Simulation summary

| formula | space group | case | theory | result | expt. |
|---|---|---|---|---|---|
| trigonal Hf2NbC2N | P3m1 | using the Hf2ZrC2N cell parameters | r²SCAN | electronic density of states near the Fermi level (within about 0.2 eV) 0.253 states/eV per atom; orientationally averaged unscreened plasma frequency 4.173 eV; in-plane Drude plasma frequency 4.676 eV; intraband plasma frequency ω_p (E ∥ c) 2.917 eV; bulk resistivity × MFP, directional mean 17.41 10⁻¹⁶ Ω m²; ρ_0λ within the basal plane 14.27 10⁻¹⁶ Ω m² | - |
| hexagonal BaAu2 | P6/mmm | under biaxial strain of +0.5% in the (10-10) plane | r²SCAN | electronic density of states near the Fermi level (within about 0.2 eV) 0.319 states/eV per atom; ⟨v_F⟩ 6.239 10⁵ m/s; orientationally averaged unscreened plasma frequency 4.180 eV; bulk resistivity × MFP, directional mean 24.22 10⁻¹⁶ Ω m²; elastic strain energy 0.237 meV per atom; mean biaxial stress (tension positive) 0.281 GPa | - |
| rhombohedral AlNi | R-3m | - | GGA-PBE | electronic density of states near the Fermi level (within about 0.2 eV) 0.393 states/eV per atom; ⟨v_F⟩ 6.399 10⁵ m/s | - |
| RuRhAl2 | P4/mmm | - | GGA-PBEsol | electronic density of states near the Fermi level (within about 0.2 eV) 0.405 states/eV per atom; ⟨v_F⟩ 5.638 10⁵ m/s; polycrystalline shear modulus in the Voigt-Reuss-Hill approximation 122.6 GPa; VRH-averaged elastic modulus E 309.6 GPa; c11 380.9 GPa; c12 130.8 GPa | - |
| tetragonal nickel titanium | P4/nmm | - | revPBE | electronic density of states near the Fermi level (within about 0.2 eV) 1.184 states/eV per atom; ⟨v_F⟩ 2.266 10⁵ m/s | - |
| hexagonal tungsten monophosphide | P63/mmc | - | GGA-PBE | electronic density of states near the Fermi level (within about 0.2 eV) 0.385 states/eV per atom; ⟨v_F⟩ 6.835 10⁵ m/s | - |
| tetragonal Ti2TaNbC4 | P4/mmm | - | GGA-PBE | electronic density of states near the Fermi level (within about 0.2 eV) 0.317 states/eV per atom | - |
| AgCd | Pm-3m | at 6 GPa | GGA-PBE | electronic density of states near the Fermi level (within about 0.2 eV) 0.239 states/eV per atom; ⟨v_F⟩ 14.84 10⁵ m/s; orientationally averaged unscreened plasma frequency 9.440 eV; bulk resistivity × MFP, directional mean 8.637 10⁻¹⁶ Ω m² | - |
| tetragonal Sb2GaP2As | I-4m2 | using the In2GaP2As cell parameters | PBE+D3(BJ) | electronic density of states near the Fermi level (within about 0.2 eV) 0.452 states/eV per atom | - |
| hexagonal TaMoC2 | P-6m2 | - | GGA-PBEsol | electronic density of states near the Fermi level (within about 0.2 eV) 0.507 states/eV per atom; ⟨v_F⟩ 3.729 10⁵ m/s; polycrystalline shear modulus in the Voigt-Reuss-Hill approximation 195.2 GPa; VRH-averaged elastic modulus E 491.4 GPa; c11 573.9 GPa; c12 224.7 GPa | - |
| rock salt niobium(IV) carbide | - | under biaxial strain of -0.8% in the (111) plane | r²SCAN | electronic density of states near the Fermi level (within about 0.2 eV) 0.349 states/eV per atom; ⟨v_F⟩ 8.526 10⁵ m/s; orientationally averaged unscreened plasma frequency 7.730 eV; in-plane Drude plasma frequency 7.775 eV; intraband plasma frequency ω_p (E ∥ c) 7.638 eV; bulk resistivity × MFP, directional mean 7.105 10⁻¹⁶ Ω m² | - |
| rhombohedral Al2PSb | R3m | using the Al2PAs cell parameters | GGA-PBEsol | electronic density of states near the Fermi level (within about 0.2 eV) 0.046 states/eV per atom | - |
| antiperovskite Ni3CdN | - | +3% biaxial strain in (001), no Poisson relaxation | AM05 | electronic density of states near the Fermi level (within about 0.2 eV) 0.713 states/eV per atom; elastic strain energy 26.59 meV per atom; mean biaxial stress (tension positive) 11.98 GPa | - |
| 1T-LiTiS2 | P-3m1 | - | r²SCAN | electronic density of states near the Fermi level (within about 0.2 eV) 0.535 states/eV per atom; ⟨v_F⟩ 3.578 10⁵ m/s | - |
| fluorite-type nickel disilicide | - | - | GGA-PBE | electronic density of states near the Fermi level (within about 0.2 eV) 0.298 states/eV per atom; ⟨v_F⟩ 6.908 10⁵ m/s; orientationally averaged unscreened plasma frequency 5.691 eV; bulk resistivity × MFP, directional mean 12.39 10⁻¹⁶ Ω m² | plasma energy 4.6 eV |
| VTiC | R3m | on the lattice of ZrTiC | PW91 | electronic density of states near the Fermi level (within about 0.2 eV) 1.102 states/eV per atom; ⟨v_F⟩ 2.261 10⁵ m/s | - |
| Cu | Fm-3m | at 3 GPa | GGA-PBE | electronic density of states near the Fermi level (within about 0.2 eV) 0.305 states/eV per atom; ⟨v_F⟩ 10.80 10⁵ m/s | - |
| hexagonal zirconium diphosphide | P6/mmm | - | r2SCAN+SOC | electronic density of states near the Fermi level (within about 0.2 eV) 0.544 states/eV per atom; ⟨v_F⟩ 7.755 10⁵ m/s | - |
| nickeline (nickel monoarsenide) | P63/mmc | +1.5% uniaxial deformation along [0001] | WC | electronic density of states near the Fermi level (within about 0.2 eV) 0.530 states/eV per atom; ⟨v_F⟩ 5.984 10⁵ m/s | - |
| rhombohedral Ni3Y2S2 | R-3m | using the Ni3In2S2 cell parameters | GGA-PBEsol | electronic density of states near the Fermi level (within about 0.2 eV) 0.401 states/eV per atom | - |
| TiTa3Al2C2 | P3m1 | on the lattice of TiW3Al2C2 | r²SCAN | electronic density of states near the Fermi level (within about 0.2 eV) 0.292 states/eV per atom | - |
| AgTi3 | I4/mmm | on the lattice of AgAl3 | GGA-PBE | electronic density of states near the Fermi level (within about 0.2 eV) 1.571 states/eV per atom; ⟨v_F⟩ 1.754 10⁵ m/s | - |
| hcp Cd | P63/mmc | at 1 GPa | WC | electronic density of states near the Fermi level (within about 0.2 eV) 0.222 states/eV per atom; ⟨v_F⟩ 14.18 10⁵ m/s | - |
| bcc tantalum metal | - | pressurized to 16 GPa | GGA-PBE | electronic density of states near the Fermi level (within about 0.2 eV) 1.253 states/eV per atom; ⟨v_F⟩ 6.376 10⁵ m/s | - |